Simulation summary

ordered AlP0.8As0.2 (space group I-4) by DFT (PBEsol) => low-frequency dielectric constant 10.7
GeSi7C8 (space group P3m1), -1% uniaxial strain along [0001] by GFN1-xTB (tight binding) => harmonic average of the effective mass of holes over crystal directions 0.890 m_e, E(ε) − E(0) 1.497 meV/atom, applied uniaxial stress (σ > 0 for tension) -4.215 GPa
orthorhombic FeTe2, +2% axial strain along [010] at fixed cross-section by DFT (PBE) (remark: without LO-TO splitting) => highest optical phonon frequency at Γ 258 cm⁻¹
ordered W0.25Mo0.75S1.25Se0.75 (space group Pm) by PBE+D3(BJ) => lowest ω_opt(Γ) (< 0 if imaginary) 30.43 cm⁻¹
ordered Hg0.5Zn0.5Se0.5Te0.25S0.25 (space group P3m1) by Stillinger-Weber (force field) (remark: without LO-TO splitting) => highest optical phonon frequency at Γ 403 cm⁻¹
CdPb2CuO4 (space group Pmm2), at 6 GPa by PBE+D3(BJ) => a 5.763 Å, b 5.771 Å, c-axis lattice parameter 3.421 Å, crystal density 9.549 g/cm^3, avg. NN distance rNN 2.098 Å, avg. NN distance at the Pb site (4 neighbors) 2.366 Å
Rh3Mo (space group Pm-3m), with the lattice vectors of NbRh3 by r2SCAN meta-GGA => bulk modulus B 255 GPa
ordered GaSe0.5S0.5 (space group P-6m2) by rev-vdW-DF2 => harmonic average of the effective mass of holes over crystal directions 0.273 m_e
Sn (space group Fm-3m) by DFT (PBEsol) => volume per atom 26.6 Å³/atom; vs measured: Sn (I41/amd): volume = 27.06 Å³/atom (298 K, diffraction)
NbTi (space group R-3m) by PET-OMAD-S (machine-learned potential) => formation enthalpy 0.17 eV per atom
FeLaSi (space group P4/nmm), +1% [110] uniaxial strain by DFT (PBEsol) => lowest ω_opt(Γ) (< 0 if imaginary) 95.76 cm⁻¹
Sc4InAl2GaN8 (space group P2/m), -1% uniaxial strain along [010] by r2SCAN+rVV10 => harmonic average of the effective mass of holes over crystal directions 0.321 m_e
ordered SnS1.25Se0.75 (space group Cm), under biaxial strain of -1% in the (001) plane by DFT (PBEsol) => CBM effective mass 0.36 m_e
TaZrC (space group R3m), with the lattice vectors of TiTaC by DFT (PBEsol) => density of states within about 0.2 eV of the Fermi energy 0.585 states/eV per atom, Fermi-surface average of vF 4.330 10⁵ m/s
ordered GaSb0.25P0.75 (space group P-43m) by DFT (PBEsol) => formation enthalpy -0.28 eV per atom
Al2AuInP4 (space group Pmm2), -0.8% [010] uniaxial strain by GFN1-xTB (tight binding) => E(ε) − E(0) 0.208 meV/atom, applied uniaxial stress (σ > 0 for tension) -0.422 GPa
MoTaN2 (space group Imm2) by DFT (PBEsol) => density of states within about 0.2 eV of the Fermi energy 0.341 states/eV per atom, Fermi-surface average of vF 5.095 10⁵ m/s
Ni3Fe3Se4 (space group Cm) by DFT (PBEsol) => density of states within about 0.2 eV of the Fermi energy 0.930 states/eV per atom, DOS spin polarization near EF -44.65 %, maximum local spin moment 2.518 μB
ordered Sc0.75In0.25N (space group Cmmm) by DFT (PBEsol) => formation enthalpy -1.50 eV per atom
Ge2Sb2Se2Te3 (space group Cm) by vdW-DF-cx (remark: doubtful: it includes the strain energy of another functional's geometry) => formation enthalpy -0.10 eV per atom
hexagonal close-packed Pd by GFN1-xTB (tight binding) (remark: without LO-TO splitting) => highest optical phonon frequency at Γ 182 cm⁻¹
Pb2SnTiO6 (space group P4mm), -4.5% biaxial strain in the (001) plane, other dimensions held by DFT (PBE) => avg. NN distance rNN 2.024 Å, shortest Ti–neighbor distance in the first coordination shell 1.768 Å, maximum first-shell bond length around titanium 1.768 Å
ordered PbS0.5Se0.5 (space group P4/nmm) by r2SCAN meta-GGA => calculated minimum direct band gap 0.642 eV; vs measured: PbS0.5Se0.5 (alloy, Fm-3m): band gap = 0.33 eV (300 K)
ordered MoSSe0.5Te0.5 (space group P3m1) by PBE+D3(BJ) => lowest ω_opt(Γ) (< 0 if imaginary) 33.49 cm⁻¹
Re2HgGa (space group P4/mmm) by optB88-vdW (remark: doubtful: it includes the strain energy of another functional's geometry) => formation enthalpy 0.67 eV per atom
PtP2 (space group C2/c) by DFT (PBE) => avg. NN distance at the Pt site (4 neighbors) 2.345 Å
anatase TiO2 (space group I41/amd) by B3LYP => calculated minimum direct band gap 4.256 eV; vs measured: smallest direct gap = 3.98 eV (anatase, experiment quoted from earlier work)
AgAu3Pd2 (space group C2/m), under biaxial strain of +0.5% in the (001) plane by SevenNet-l3i5 (machine-learned potential) => volume per atom 17.3 Å³/atom
Cu2CdSnTe4 (space group I-42m), -1.2% biaxial strain in the (001) plane by DFT (PBEsol) => volume per atom 29.1 Å³/atom
NiIr2RuSi8 (space group Cm) by WC => calculated band gap 0.00 eV
GeSe, two-dimensional (2D) nanosheet, with the lattice vectors of GeS by revPBE => harmonic average of the effective mass of holes over crystal directions 0.184 m_e
Al3BN4 (space group P-43m) by GW (G0W0@PBEsol) => calculated minimum direct band gap 4.697 eV